DFT results

We ran GFN1-xTB (tight binding) on ordered Ga0.2Al0.8As in Cm, #8 and found that its Debye temperature Θ_D from the average sound velocity is 309.8 K.

We ran DFT-PBEsol on BeAl2SiP4 in I-42m, #121 and found that its lowest zone-centre optic mode frequency (negative when imaginary) is 153.6 1/cm.

We ran hybrid DFT (HSE06) on wurtzite CdTe in P63mc (+2% biaxial strain in the (11-20) plane) and found that its a is 4.686 Å, its lattice constant c is 7.750 Å, its ρ_calc is 5.514 g/cc, its mean distance to the closest neighbouring atom is 2.855 Å, its distance from cadmium to the closest atom in its first coordination shell is 2.855 Å and its longest Cd bond length in the first coordination shell is 2.878 Å. Experimentally, unstrained CdTe (P63mc) has a = 4.57, c = 7.47 Å. Experimentally, unstrained CdTe (wurtzite, P63mc) has a density of 5.9 g/cm³ (300 K).

When Mg5In in P-62m is calculated with revTPSS, the heat of formation is -0.05 eV per atom.

When Ga4AlN2As3 in R3m, #160 (+1% (0001) biaxial strain, out-of-plane dimension fixed) is calculated with DFT-PBEsol, the DOS near E_F (about ±0.2 eV) is 0.117 states/eV per atom, the ΔE vs. the undeformed cell is 2.142 meV/atom and the ⟨σ_∥⟩ (tension positive) is 1.875 GPa.

We ran DFT-PBEsol on D022 TaPt3 and found that its DOS near E_F (about ±0.2 eV) is 0.392 states/eV per atom, its mean carrier speed at the Fermi energy is 5.279 10⁵ m/s, its VRH shear modulus G is 125.6 GPa, its Hill-averaged Young's modulus is 329.9 GPa, its C11 is 405.8 GPa and its C12 is 245.2 GPa.

We ran DFT-PBEsol on W3Zn2CdGe6 in Fmmm, #69 and found that its atomic volume is 15.8 Å3/atom.

We ran DFT (r2SCAN) on TaNb2S2Se4 in P3m1, #156 and found that its DOS near E_F (about ±0.2 eV) is 0.604 states/eV per atom.

When Ag3AlGa2S6 in P31m, #157 is calculated with DFT (r2SCAN) (remark: doubtful), the hole conductivity effective mass (directional harmonic mean) is 0.604 m₀.

When LiSr2AgO4 in P4/mmm, #123 is calculated with DFT-PBEsol (remark: without LO-TO splitting), the highest optical phonon frequency at Γ is 581 1/cm.

When CoPt2Ni in P2/m, #10 (biaxially strained by +1.2% in the (001) plane) is calculated with EAM (force field) (remark: without LO-TO splitting), the highest optical phonon frequency at Γ is 246 1/cm.

When Mg8Sr3Er in P-4m2 is calculated with DFT (r2SCAN), the degree of spin polarisation around E_F is -16.58 %, the largest on-site spin moment is 2.640 Bohr magnetons and the energy relative to the composition-weighted average of Mg2Sr and Mg2Er in their Fd-3m forms is 13.56 meV/atom.

We ran DFT (LDA) on Sn2Ge2STe3 in Pm, #6 and found that its heat of formation is -0.16 eV per atom.

When TaNbGe in Fmmm is calculated with hybrid DFT (HSE06) (remark: without LO-TO splitting), the highest optical phonon frequency at Γ is 309 1/cm.

We ran mBJ on zincblende zinc monoxide ([001] axis strained uniaxially by +3%) and found that its calculated energy band gap is 2.48 eV. Experiment gives unstrained ZnO (zinc blende, F-43m) a band gap of 3.27 eV.

When Ba3HfZr2O9 in P-3m1, #164 is calculated with MACE-MPA-0 (machine-learned potential), the C44 is 95.86 GPa, the Poisson's ratio (Hill) is 0.256, the longitudinal sound velocity v_l (polycrystalline) is 6.382 km/s, the transverse sound velocity v_t of the polycrystalline aggregate is 3.656 km/s and the Debye temperature Θ_D from the average sound velocity is 487.8 K.

We ran PET-OMat-S (machine-learned potential) on InAl2NAs2 in Imm2, #44 (-2.25% (100) biaxial strain, out-of-plane dimension fixed) and found that its lowest zone-centre optic mode frequency (negative when imaginary) is 97.81 1/cm.

When NbRh in P4/mmm, #123 is calculated with DFT (r2SCAN), the lowest zone-centre optic mode frequency (negative when imaginary) is 154.1 1/cm.

We ran PET-OMAD-S+D3(BJ) (machine-learned potential) on TaSe2H in R3m, #160 and found that its K_0 is 61 GPa.

We ran hybrid DFT (HSE06) on CsLiHgS2 in I-4m2 (on the lattice of CsLiHgSe2) and found that its calculated min. direct gap is 2.028 eV.

We ran DFT (r2SCAN) on Ga4S4TeSe in Imm2 (remark: doubtful) and found that its hole conductivity effective mass (directional harmonic mean) is 2.074 m₀.

We ran DFT-PBEsol on Fe2CoMn2Ni in P4mm (on the lattice of Fe2CoPt2Ni) (remark: doubtful) and found that its total magnetic moment per atom is 1.37 Bohr magnetons per atom.

We ran PET-OMat-S (machine-learned potential) on Li2NaInCl6 in R3, #146 (biaxially strained by -1.6% in the (10-10) plane) (remark: without LO-TO splitting) and found that its highest optical phonon frequency at Γ is 273 1/cm.

We ran DFT (r2SCAN) on fct iron platinum and found that its heat of formation is -0.33 eV per atom. In experiments on FePt (P4/mmm), the formation enthalpy is -45.9 kJ/mol (give or take 0.02).

We ran PBEsol+D3(BJ)-ATM on Be2SSe in I-42d and found that its direction-averaged optical dielectric constant is 5.766, its isotropically averaged refractive index n(λ → ∞) is 2.401 and its extraordinary minus ordinary refractive index is 0.001.

When Ti2MoC2 in Cm is calculated with SevenNet-l3i5 (machine-learned potential), the atomic volume is 12.0 Å3/atom.

When Cs2SnCl3Br in I4mm, #107 is calculated with GAM, the effective mass of electrons is 0.30 m₀.

When PbSnTeSe in P21/m, #11 is calculated with DFT (r2SCAN), the distance from lead to the closest atom in its first coordination shell is 3.134 Å and the longest Pb bond length in the first coordination shell is 3.220 Å.

When Sc4Au3In in R-3m, #166 (under an applied pressure of 3 GPa) is calculated with PET-OMat-S (machine-learned potential), the lowest zone-centre optic mode frequency (negative when imaginary) is 28.35 1/cm.

When LaY2NC2 in P-3m1, #164 (biaxially strained by +2% in the (0001) plane) is calculated with DFT (r2SCAN), the lowest zone-centre optic mode frequency (negative when imaginary) is 100.1 1/cm.

When Sr2TaNbF14 in Pm, #6 (biaxially strained by -0.75% in the (001) plane) is calculated with DFT (r2SCAN), the low-frequency dielectric constant is 8.4.

We ran DFT (r2SCAN) on Zr2AuGa in I4/mmm, #139 and found that its atomic volume is 19.1 Å3/atom.